r²SCAN+SOC run on GaP, film, in (110) orientation,, ~10 Å thick finished: computed band gap = 1.19 eV
DFT (PBE) run on half-Heusler NbRuSb(110) slab in No. 216, slab thickness = 4.4 Å finished: computed band gap = 0.00 eV
PBE+D3 run on In2Ga4SeS5 in Cm, sheet, 2 layers finished: computed band gap = 1.51 eV
PBEsol+U run on rutile (O2Ti), (110) surface plane, slab thickness = 13.0 Å finished: computed band gap = 2.32 eV [experiment: bulk O2Ti (rutile, P42/mnm): band gap = 3.0 eV]
r²SCANh run on Sc3Al2N5 in I4/mmm finished: computed band gap = 1.32 eV
DFT (PBE) run on AlIn3N4 in No. 26 finished: computed band gap = 0.30 eV
PBE0 run on CrO6W in No. 38 (remark: doubtful) finished: computed band gap = 3.13 eV
DFT (PBE) run on Ge2N2O in No. 36 finished: computed band gap = 2.58 eV
DFT (PBEsol) run on MgO4SiZn in No. 74 finished: computed band gap = 3.15 eV
r2SCAN meta-GGA run on Ta in Im-3m, (001) surface, 10.0 Å film finished: computed band gap = 0.00 eV [experiment: bulk Ta (Im-3m): band gap = 0 eV (a metal, no gap)]
DFT-LDA run on Bi2GeTe4 in No. 160, two-dimensional (2D) nanosheet, thickness 1 layer finished: computed band gap = 0.37 eV [experiment: bulk Bi2GeTe4 (R-3m): band gap = 0.2 eV (0 K)]
HSE06@PBE run on cinnabar-type HgSe finished: computed band gap = 1.61 eV [experiment: HgSe (F-43m): band gap = 0.0 eV (zero-gap material)]
HSE06@PBE run on t-O2Zr(100) slab, slab thickness = 5.4 Å finished: computed band gap = 4.41 eV [experiment: bulk O2Zr (tetragonal, P42/nmc): band gap = 5.8 eV]
DFT (PBEsol) run on Al4As3Sb in No. 38 finished: computed band gap = 0.73 eV
WC run on Cr2S5Si2Te, two-dimensional (2D) nanosheet (remark: not the ground state) finished: computed band gap = 0.94 eV
B3LYP run on NbO8ScTaY in No. 3 finished: computed band gap = 5.55 eV
HSE06@PBE run on orthorhombic Bi2Se3 in No. 62 finished: computed band gap = 1.52 eV [experiment: Bi2Se3 (tetradymite, R-3m): band gap = 0.27 eV (298 K)]
DFT-LDA run on CoNi2Pt3(110) slab in No. 123, slab thickness = 5.7 Å finished: computed band gap = 0.00 eV
PBE+D3(BJ) run on Se3TeW2 in No. 11, two-dimensional (2D) nanosheet, 2 layers thick finished: computed band gap = 1.02 eV
DFT (PBE) run on GeSiSn2(11-20) slab in No. 160, 8.6 Å thick hydrogen-passivated film finished: computed band gap = 0.95 eV
DFT (PBEsol) run on OsSe2(010) slab in No. 58, slab thickness = 11.9 Å (remark: doubtful: the gap is so narrow that the bands may be crossed or inverted) finished: computed band gap = 0.03 eV
DFT (PBE) run on Br4TlY(010) slab in No. 65, slab thickness = 5.2 Å finished: computed band gap = 3.20 eV
HSE06@PBE run on Al2O3, film, in (100) orientation,, ~12 Å thick finished: computed band gap = 6.21 eV
HSE03 run on alpha-GeS, two-dimensional (2D) nanosheet, thickness 1 layer finished: computed band gap = 2.16 eV [experiment: GeS (Pnma): band gap = 1.6 eV (nanostructure, 60 layers, absorption edge)]